Simulation summary

crystal & symmetry & system & method & remark & result & experimental value \\
\hline
Ba$_2$SnPbO$_6$ & P4/mmm & - & PBEsol & - & elastic stiffness constant C$_{44}$ 71.62 GPa; Poisson's ratio (Hill) 0.242; longitudinal wave speed c$_L$ in a polycrystal 5.486 km s⁻¹; polycrystalline transverse sound velocity 3.200 km s⁻¹; Θ$_D$ (elastic) 429.9 K & - \\
AgCuNiAl & F$\bar{4}$3m & - & PBEsol & - & elastic stiffness constant C$_{44}$ 86.63 GPa; Poisson's ratio (Hill) 0.413 & - \\
Ge$_4$Sn & I$\bar{4}$m2 & - & GFN1-xTB (tight binding) & - & elastic stiffness constant C$_{44}$ 33.34 GPa; Poisson's ratio (Hill) 0.320; Vickers hardness H$_V$ from an empirical formula 4.175 GPa; longitudinal wave speed c$_L$ in a polycrystal 4.452 km s⁻¹; polycrystalline transverse sound velocity 2.291 km s⁻¹; Θ$_D$ (elastic) 258.5 K & - \\
Hf4VCN4 & R3m & - & SevenNet-l3i5 (machine-learned potential) & - & elastic stiffness constant C$_{44}$ 120.7 GPa; Poisson's ratio (Hill) 0.312; longitudinal wave speed c$_L$ in a polycrystal 5.686 km s⁻¹; polycrystalline transverse sound velocity 2.969 km s⁻¹; Θ$_D$ (elastic) 440.2 K & - \\
HfZr$_3$Nb$_2$N$_6$ & P3m1 & - & PET-OMat-S (machine-learned potential) & - & elastic stiffness constant C$_{44}$ 167.9 GPa & - \\
MoPdGe & P$\bar{6}$2m & - & MACE-MPA-0 (machine-learned potential) & doubtful: it relaxed to a cell whose proportions differ from the given one's by over 8% & elastic stiffness constant C$_{44}$ 114.8 GPa; Poisson's ratio (Hill) 0.354; longitudinal wave speed c$_L$ in a polycrystal 5.309 km s⁻¹; polycrystalline transverse sound velocity 2.527 km s⁻¹; Θ$_D$ (elastic) 343.6 K & - \\
CsCl-type AuZn & - & - & WC & - & elastic stiffness constant C$_{44}$ 54.98 GPa; Poisson's ratio (Hill) 0.417 & C44 = 54.52 GPa (single crystal, ultrasonic pulse echo) \\
Cu3Au-type ScPt$_3$ & - & - & PBE & - & elastic stiffness constant C$_{44}$ 114.5 GPa; Poisson's ratio (Hill) 0.297; longitudinal wave speed c$_L$ in a polycrystal 4.445 km s⁻¹; polycrystalline transverse sound velocity 2.387 km s⁻¹; Θ$_D$ (elastic) 314.6 K & - \\
CaLiBi & P4/nmm & - & PET-OMat-S (machine-learned potential) & - & elastic stiffness constant C$_{44}$ 25.36 GPa; Poisson's ratio (Hill) 0.203; longitudinal wave speed c$_L$ in a polycrystal 3.423 km s⁻¹; polycrystalline transverse sound velocity 2.090 km s⁻¹; Θ$_D$ (elastic) 229.3 K & - \\
IrCu & R$\bar{3}$m & - & PET-OMat-S (machine-learned potential) & - & elastic stiffness constant C$_{44}$ 65.09 GPa; Poisson's ratio (Hill) 0.320; longitudinal wave speed c$_L$ in a polycrystal 4.717 km s⁻¹; polycrystalline transverse sound velocity 2.428 km s⁻¹; Θ$_D$ (elastic) 340.4 K & - \\
Si$_3$Ge$_2$Sn & P3m1 & - & LDA & - & elastic stiffness constant C$_{44}$ 47.93 GPa; Poisson's ratio (Hill) 0.217; Vickers hardness H$_V$ from an empirical formula 8.098 GPa; longitudinal wave speed c$_L$ in a polycrystal 5.861 km s⁻¹; polycrystalline transverse sound velocity 3.523 km s⁻¹; Θ$_D$ (elastic) 412.1 K & - \\
tetragonal InTe & I4/mcm & - & PBEsol & - & elastic stiffness constant C$_{44}$ 18.05 GPa; Poisson's ratio (Hill) 0.234; longitudinal wave speed c$_L$ in a polycrystal 2.711 km s⁻¹; polycrystalline transverse sound velocity 1.598 km s⁻¹; Θ$_D$ (elastic) 168.8 K & Debye temperature = 169 K (single crystal, calorimetric, T^3 term of the specific heat) \\
wurtzite ZnSe & - & - & PET-MAD-S 1.6 (machine-learned potential) & - & elastic stiffness constant C$_{44}$ 23.91 GPa & - \\
CoNi$_2$Ge$_6$ & P$\bar{3}$m1 & - & SevenNet-0 (machine-learned potential) & - & elastic stiffness constant C$_{44}$ 17.27 GPa & - \\
GaAlCO & P3m1 & - & MACE-MPA-0 (machine-learned potential) & doubtful: it relaxed to a cell whose proportions differ from the given one's by over 8% & elastic stiffness constant C$_{44}$ 39.77 GPa; Poisson's ratio (Hill) 0.314; longitudinal wave speed c$_L$ in a polycrystal 6.444 km s⁻¹; polycrystalline transverse sound velocity 3.358 km s⁻¹; Θ$_D$ (elastic) 484.9 K & - \\
Pb$_2$SnTiO$_6$ & P4/mmm & - & MACE-MPA-0 (machine-learned potential) & - & elastic stiffness constant C$_{44}$ 80.17 GPa & - \\
InGa$_3$Al$_2$N$_6$ & R3 & - & PET-OMAD-S (machine-learned potential) & - & elastic stiffness constant C$_{44}$ 79.83 GPa; Poisson's ratio (Hill) 0.270; Vickers hardness H$_V$ from an empirical formula 14.32 GPa; longitudinal wave speed c$_L$ in a polycrystal 7.415 km s⁻¹; polycrystalline transverse sound velocity 4.162 km s⁻¹; Θ$_D$ (elastic) 607.8 K & - \\
HfTa$_8$AlC$_6$ & P$\bar{6}$m2 & - & MACE-MPA-0 (machine-learned potential) & - & elastic stiffness constant C$_{44}$ 62.75 GPa & - \\
TiRuTe & F-43m & on the lattice of TiFeTe & PBE & - & elastic stiffness constant C$_{44}$ 66.99 GPa; Poisson's ratio (Hill) 0.378; longitudinal wave speed c$_L$ in a polycrystal 6.173 km s⁻¹; polycrystalline transverse sound velocity 2.731 km s⁻¹; Θ$_D$ (elastic) 357.3 K & - \\
Sn3CGe2 & I-4m2 & - & PET-OMAD-S (machine-learned potential) & - & elastic stiffness constant C$_{44}$ 34.02 GPa & - \\
SnSi2 & P3m1 & - & GFN1-xTB (tight binding) & - & elastic stiffness constant C$_{44}$ 25.40 GPa; Poisson's ratio (Hill) 0.304; Vickers hardness H$_V$ from an empirical formula 4.567 GPa; longitudinal wave speed c$_L$ in a polycrystal 5.284 km s⁻¹; polycrystalline transverse sound velocity 2.806 km s⁻¹; Θ$_D$ (elastic) 318.4 K & - \\
Co$_2$PdSi$_6$ & P$\bar{3}$m1 & - & PET-OMat-S (machine-learned potential) & - & elastic stiffness constant C$_{44}$ 55.58 GPa & - \\
ScGaN$_2$ & P4/mmm & in the ScAlN$_2$ lattice & PW91 & - & elastic stiffness constant C$_{44}$ 162.7 GPa & - \\
PbZnS$_2$ & R$\bar{3}$m & - & PET-MAD-S 1.6 (machine-learned potential) & - & elastic stiffness constant C$_{44}$ 29.51 GPa; Poisson's ratio (Hill) 0.363; longitudinal wave speed c$_L$ in a polycrystal 3.964 km s⁻¹; polycrystalline transverse sound velocity 1.838 km s⁻¹; Θ$_D$ (elastic) 223.5 K & - \\